Calculated properties

According to GLLB-SC, CdZnO2 in Cm (+1.5% biaxial strain in the (001) plane) has a calculated VBM–CBM gap of 1.33 eV.

According to HSE06@PBE, Pb2MgF6 in P-3m1 (on the lattice of Ca2MgF6) has a calculated VBM–CBM gap of 5.54 eV.

According to r2SCAN meta-GGA, InGa₂Sb₂As in Cm has a calculated VBM–CBM gap of 0.00 eV.

At the DFT-LDA level, a 2D form of PbTiS₃ shows a calculated VBM–CBM gap of 0.00 eV.

In the lab, LaAl2 (Fd-3m) shows a band gap of 0 eV (a metal, no gap). According to PBEsol+D3(BJ)+SOC, MgCu2-type LaAl₂ has a calculated VBM–CBM gap of 0.00 eV.

At the HSEsol level, a 2D form of TiSSe shows a calculated VBM–CBM gap of 1.20 eV.

At the GGA-PBE level, ScNbH2 in Pmmm (+3.6% biaxial strain in the (100) plane) shows a calculated VBM–CBM gap of 0.00 eV.

According to GGA-PBE, FeNiSbBr in P3m1 has a calculated VBM–CBM gap of 0.00 eV.

In experiments on ScN (Fm-3m), the band gap is 0.9 eV. According to GW (G0W0@PBE), ScN in P6₃/mmc has a calculated VBM–CBM gap of 1.59 eV.

As measured, PtSb (B8_1, P63/mmc) has a band gap of 0 eV (a metal, no gap). At the LAK level, PtSb in P63/mmc (started as wurtzite) shows a calculated VBM–CBM gap of 0.00 eV.

At the HSE06@PBE level, Ga₂AlP₃ in P3m1 (under biaxial strain of -1% in the (0001) plane) shows a calculated VBM–CBM gap of 2.17 eV.

At the HSE06 hybrid DFT level, Sc2TeSe in P3m1 shows a calculated VBM–CBM gap of 0.00 eV.

According to r2SCAN meta-GGA, InB₂As₃ in P3m1 has a calculated VBM–CBM gap of 0.00 eV.

At the HSE06 hybrid DFT level, SnSi3O8 in Cmmm (Cmmm order) shows a calculated VBM–CBM gap of 5.36 eV.

According to HSE06@PBE, K₃Au₃Sb₂ in R3̄m (+0.75% uniaxial deformation along [0001]) has a calculated VBM–CBM gap of 1.56 eV.

When unstrained CdSnO3 (Pnma) is measured, the band gap is 3.0 eV (powder). At the GGA-PBE level, CdSnO3 in C2/m (-1.2% uniaxial strain along [010]) shows a calculated VBM–CBM gap of 0.69 eV.

Experimentally, Ga0.75Al0.25As (alloy, F-43m) has a band gap of 1.81 eV (film, 300 K, direct, reflectivity). According to HSE06@PBE, Ga3AlAs4 in I-42m (+3% uniaxial strain along [100], other dimensions held) has a calculated VBM–CBM gap of 1.17 eV.

In experiments on unstrained GaN (P63mc), the band gap is 3.39 eV (bulk). According to GW (G0W0@PBE), wurtzite GaN in P6₃mc (under biaxial strain of +0.5% in the (0001) plane) has a calculated VBM–CBM gap of 3.06 eV.

According to HSE03, SnSeTe in P3̄m1 has a calculated VBM–CBM gap of 0.00 eV.

According to rev-vdW-DF2, Zn2CdPbO4 in P4mm has a calculated VBM–CBM gap of 0.00 eV.

In experiments on ZnO (P63mc), the band gap is 3.37 eV (300 K). According to GW (G0W0@PBE), B1 ZnO has a calculated VBM–CBM gap of 1.85 eV.

At the GGA-PBE level, Ga₃PAs₂ in I4̄m2 shows a calculated VBM–CBM gap of 0.57 eV.

According to GGA-PBE, LuYTa₂O₈ in C2 (lattice fixed to that of ScYTa₂O₈) has a calculated VBM–CBM gap of 4.10 eV.

At the GGA-PBEsol level, ordered Ba₀.₅Sr₀.₅ZnOS in Amm2 (under biaxial strain of -2.25% in the (001) plane) shows a calculated VBM–CBM gap of 2.18 eV.

In the lab, In0.5Al0.5N (alloy, wurtzite, P63mc) shows an optical gap of 2.56 eV (film, sputtered on sapphire, degenerate n-type 10^20-10^21 cm-3, Burstein-Moss shifted). At the GW (G0W0@PBEsol) level, ordered In₀.₅Al₀.₅N in P3m1 shows a calculated VBM–CBM gap of 1.93 eV.

According to HSE06@PBE, GaAlSe₃ in C2/m has a calculated VBM–CBM gap of 0.88 eV.

According to PW91, In3AlN4 in C2/m has a calculated VBM–CBM gap of 0.71 eV.

According to GGA-PBEsol, BaGa2H2 in P-3m1 has a calculated VBM–CBM gap of 0.00 eV.

At the HSE06@PBE level, Sr2GaTaO6 in I4/m (-1% biaxial strain in the (001) plane) shows a calculated VBM–CBM gap of 5.96 eV.

At the rev-vdW-DF2 level, InBP₂ in P3̄m1 (lattice fixed to that of ScBP₂) shows a calculated VBM–CBM gap of 0.00 eV.

Measurements on GaAl2N3 (alloy, P63mc) find a band gap of 4.87 eV (film, optical transmittance and reflectance). According to GW (G0W0@LDA), GaAl₂N₃ in P3m1 has a calculated VBM–CBM gap of 4.22 eV.

According to HSE06 hybrid DFT, a sheet of LiAlCl4 (on the lattice of LiGaCl4) has a calculated VBM–CBM gap of 5.97 eV.